Formula  Symmetry  Case  measured  Theory  Remark  Result
monoclinic Sc(TeO3)(OH)  P2_1/m, #11  -  -  vdW-DF-cx  -  magnetic moment per atom 0.00 μB/atom
orthorhombic Lu2O2Te  Amm2, #38  -  -  DD-r2SCANH with spin-orbit coupling  -  smallest vertical gap relative to the band gap E_g, both from DD-r2SCANH 0.87 eV
triclinic Mg14NiSn16SiP32  P1, #1  -  -  r2SCANh  -  computed bandgap 0.94 eV
Ni3Ir13  Amm2  -  -  r²SCAN  -  mean atomic volume 13.7 Å³ per atom
tetragonal Nb5Re2Os  I4/mmm, #139  -  -  r²SCAN  -  bulk modulus 255 GPa
triclinic Ba8Sr7Pb(O2)16 (110)  P1, #1  -  -  r²SCAN  -  surface energy 0.37 J m⁻²
Zr5Bi3  P63/mcm  face: (0 0 1)  -  r2SCAN+rVV10, with faces that a learned potential relaxed and DFT didn't  -  E_f (5 nm NP, from slabs relaxed by MLIP, not DFT) -0.213 eV atom⁻¹
monoclinic GeSi4H2Cl  C2/m, #12  -  -  r2SCAN+rVV10  -  mean atomic volume 19.4 Å³ per atom
Fe3Pt  P4/mmm  -  Fe0.75Pt0.25 (Pm-3m): saturation moment per atom 2.15 μB; Fe3Pt (ordered fcc, Pm-3m): ordered moment 2.7 μB (for Fe)  r²SCAN  -  site magnetic moment (max.) 3.15 μ_B; μ_0M_s 2.10 T; absolute value of the spin polarization at E_F 67 %; energy by which FM order is favored over the best competing order 7 meV per magnetic atom
hexagonal LaNb4S8  P6_3/mmc, #194  -  -  r²SCAN  the magnetic order is undecided  site magnetic moment (max.) 0.09 μ_B; μ_0M_s 0.02 T; absolute value of the spin polarization at E_F 17 %; energy by which FM order is favored over the best competing order 1 meV per magnetic atom
monoclinic Ca4Ga4Al2O12(O2)  Cm, #8  -  -  HSE06  -  computed smallest direct band-gap energy E_g,dir 4.72 eV; bandgap calculated with spin–orbit coupling (SOC) 4.68 eV; ρ 3.25 g/cm³; signed distance to the hull of all other phases (positive above) 23 meV/atom
BaPd3O7  R-3  -  -  HSE06  -  computed smallest direct band-gap energy E_g,dir 2.79 eV
triclinic HfTe8Cl6  P-1, #2  -  -  HSE06  -  computed bandgap 1.38 eV
hexagonal TiBeSi  P6_3/mmc, #194  -  -  r²SCAN  -  ΔH_f -0.55 eV atom⁻¹
trigonal thorium oxydifluoride  P-3c1, #165  face: (0 0 1)  -  r2SCAN+rVV10  -  contribution of {0001} to the surface area of the equilibrium crystal shape (ECS) 25 %
monoclinic Be2SnSiAs4  C2, #5  -  -  r2SCAN+rVV10  -  mean atomic volume 20.3 Å³ per atom
monoclinic Ba2Cu5Si2 (10-1)  C2/m, #12  -  -  r²SCAN  -  surface energy 0.67 J m⁻²
NbRu2  Immm  -  -  r²SCAN  -  ρ 10.85 g/cm³; signed distance to the hull of all other phases (positive above) 260 meV/atom; cohesive energy per atom 6.33 eV atom⁻¹; D(E_F) 1.28 per eV per atom
tetragonal Sr16Ti7IrO31F  P4mm, #99  -  -  r2SCANh  -  ΔH_f -3.25 eV atom⁻¹
Mo3B2S9  P-62m  (10-13) surface  -  r2SCAN+rVV10  -  surface energy 0.89 J m⁻²
monoclinic Zr5Ge2 (11-3)  C2/c, #15  -  -  r²SCAN  -  workfunction 3.73 eV
orthorhombic Sm3AlO6 (110)  Cmc2_1, #36  -  -  r2SCAN+rVV10  4f levels left out  IE (semilocal DFT) 5.27 eV; electron affinity at the semilocal level 0.45 eV
monoclinic Ti12O23(O2)  Cm, #8  -  -  r²SCAN  -  mean atomic volume 11.6 Å³ per atom
monoclinic LiRh4In5 (010)  C2/m, #12  -  -  RPBE  -  ΔE_H (RPBE) -0.22 eV
rhombohedral Y2CI2  R-3m, #166  -  -  HSE06+D3  -  computed bandgap 1.04 eV
LiNbO3-type magnesium metatitanate  -  neutral O-site vacancy  -  r²SCAN  -  total magnetic moment change ΔM upon vacancy formation 0.00 μ_B
triclinic Na7EuGa6AlGe5O24(BH4)2  P1, #1  -  -  r²SCAN  -  shear modulus 21 GPa; modulus of elasticity 54 GPa
hexagonal α-aluminium sulfide  -  -  band gap 4.1 eV (α, 300 K)  HSE06  -  computed smallest direct band-gap energy E_g,dir 4.03 eV
scheelite hafnium germanate (001)  -  -  -  r²SCAN  -  surface energy 1.19 J m⁻²
monoclinic Be3GePN5 (112)  C2, #5  -  -  r²SCAN  may be polar  surface energy 2.87 J m⁻²
Ag3CrF6  R-3  -  -  r²SCAN  the magnetic order is undecided  magnetic moment per atom 0.30 μB/atom
o-MgB12C2  -  -  -  DD-r2SCANH  -  smallest vertical gap relative to the band gap E_g, both from DD-r2SCANH 0.19 eV